Computed values

N8 Si1 Zr5 [F-43m]; PET-OMat-S (machine-learned potential); bulk modulus: 206 GPa
Fe3Co3Mg2C2 [P4mm], +1% uniaxial strain along [110], other dimensions held; SevenNet-0 (machine-learned potential); energy relative to the unstrained cell: 0.745 meV/atom; uniaxial stress, positive in tension: 2.162 GPa
ordered GaTe<sub>0.5</sub>Se<sub>0.5</sub> [P-6m2], P-6m2 ordering, 35% unlike pairs; PET-OMAD-S+D3(BJ) (machine-learned potential); formation energy: -0.4 eV/atom
I2 O1 Sr2 [Ibam], (100) biaxial strain, ε = -0.5%; MACE-MPA-0 (machine-learned potential); volume: 33 Å³/atom; vs measured: unstrained I2 O1 Sr2 (Ibam): volume 31.09 Å³/atom (173 K, diffraction)
Cr1 F6 Rb2 [Fm-3m], (001) biaxial strain, ε = +1%; GGA-PBEsol (remark: doubtful: the average over energy may be far from the value at the Fermi level itself, and can even change the other way); density of states within about 0.2 eV of the Fermi level: 0.832 states/eV per atom
S2 Sc2 Se2 Zn1 [Cmm2]; SevenNet-0+D3(BJ) (machine-learned potential); bulk modulus: 38 GPa
Hf3 S4 Se2 [P3m1]; GLLB-SC; mean electron effective mass: 0.58 m_e
ordered Cd<sub>0.2</sub>Mg<sub>0.8</sub>S<sub>0.2</sub>Se<sub>0.8</sub> [Imm2]; PET-OMat-S (machine-learned potential); shear modulus (Hill average): 15.86 GPa; Young's modulus (Hill average): 42.72 GPa; Poisson's ratio (Hill average): 0.347; longitudinal speed of sound in a polycrystal: 4.421 km/s; transverse speed of sound in a polycrystal: 2.141 km/s; elastic Debye temperature: 239.5 K